DFT results

According to r2SCAN meta-GGA, Cu₂SiSe₃ in P2₁/c (+1.5% biaxial strain in (001), no Poisson relaxation) has a conduction-band effective mass of 0.16 m₀. At the TM level, Y2C3N6 in C2/m (-1% uniaxial strain along [010]) shows a calculated minimum direct band gap of 2.526 eV. According to r2SCAN meta-GGA, C₁₄H₁₄N₄O₆ in P1̄ has a calculated band gap Eg of 2.23 eV. At the DFT (PBEsol) level, SnTi₂ in P6₃/mmc (+2.4% [11̄00]/[0001] shear strain) shows an energy difference ΔE with respect to the unstrained lattice of 1.713 meV per atom and a shear stress of 1.288 GPa. According to Stillinger-Weber (force field), CdHg3S4 in R3m (-2.4% uniaxial strain along [11-20]) has an atomic volume of 24.8 Å^3/atom. At the rev-vdW-DF2 level, Zn₂PbSrO₂S₂ in P3m1 shows an elastic stiffness constant C33 of 97.04 GPa, an elastic stiffness constant C44 of 30.62 GPa and a νH of 0.313. According to PET-OMat-S (machine-learned potential), Al₄IrCeGe₂ in P4/mmm has a bulk modulus of 92 GPa. According to WC, InZnAsSe in R3m (biaxially strained by +1.5% in the (0001) plane) has an energy difference ΔE with respect to the unstrained lattice of 3.724 meV per atom and an average of the two in-plane principal stresses (tension taken as positive) of 1.675 GPa. At the DFT (PBEsol) level, Sn₂Pb₄S₃Se₃ in Cm shows a VRH shear modulus G of 28.28 GPa, a Hill-averaged Young's modulus of 71.30 GPa, a νH of 0.261, a polycrystalline longitudinal sound velocity of 3.453 km s⁻¹ and an isotropic aggregate VS of 1.964 km s⁻¹. At the PET-MAD-S 1.6 (machine-learned potential) level, Nb₁₂TiTa₂ in I4/m ([001] axis strained by -2.25%, remaining dimensions unchanged) shows an energy difference ΔE with respect to the unstrained lattice of 4.186 meV per atom and a uniaxial stress (tension positive) of -3.358 GPa. In the lab, unstrained Cu2ZnSnSe4 (I-42m) shows a volume of 22.93 Å³/atom (diffraction). At the vdW-DF2 level, kesterite Cu2ZnSnSe4 in I-4 (-3% uniaxial strain along [100]) shows an atomic volume of 26.2 Å^3/atom. At the HSEsol level, an ultrathin sheet of GeBiSbTe₄ (remark: doubtful) shows an electron affinity of 4.96 eV. According to WC, Ti₂ScAs in Cmcm (lattice parameters set to ScZr₂As values) has a mean density of states in a window of roughly ±0.2 eV centred on EF of 1.381 states/eV per atom. At the PET-OMat-S (machine-learned potential) level, NaAlS2 in R-3m (remark: without LO-TO splitting) shows a highest Γ-point phonon frequency of 439 cm^-1. According to PET-OMAD-S+D3(BJ) (machine-learned potential), Bi₆Sc₃Y₅As₂ in R3̄m has an atomic volume of 26.1 Å^3/atom. According to optB88-vdW, MoNiMn₂O₆ in R3 (remark: doubtful) has an atomic volume of 10.3 Å^3/atom. At the r2SCAN meta-GGA level, Cr₃WTi₂ in P4/mmm shows a mean density of states in a window of roughly ±0.2 eV centred on EF of 0.921 states/eV per atom, a spin polarization ratio near the Fermi energy of -75.77 % and a largest atomic spin magnetic moment of 2.333 μB. At the HSE06 hybrid DFT level, SnTi₃O₈ in P2 (uniaxial strain ε = -0.75% along [100]) shows a calculated minimum direct band gap of 4.115 eV. At the DD-RSH-CAM level, C₇H₄Br₂O in P2₁/m shows a calculated minimum direct band gap of 4.368 eV. At the r2SCAN meta-GGA level, Sn₂NiPd in P2₁/m (at 6 GPa) shows an a of 5.881 Å, a cell length b of 3.820 Å, a c of 6.143 Å, a density ρ of 9.686 g/cm^3, a mean NN distance of 2.547 Å and an average distance from the Sn site to its first coordination shell of 2.698 Å. At the SOGGA level, In₂Ti₆N in P3̄m1 shows a mean density of states in a window of roughly ±0.2 eV centred on EF of 1.201 states/eV per atom. According to HSE06 hybrid DFT, Al7NSb6 in I-4m2 has a density ρ of 4.349 g/cm^3, a mean NN distance of 2.531 Å, an a of 4.180 Å, a c of 40.79 Å and a mean distance d_avg of the 4 nearest atoms from the N site of 2.171 Å. According to ωB97X, C₂₈H₂₆N₄S₄ in P1̄ (at 1.5 GPa) has a calculated minimum direct band gap of 4.590 eV. At the DFT (PBEsol) level, Rh₂B₃ in P6₃/mmc shows a bulk modulus of 277 GPa.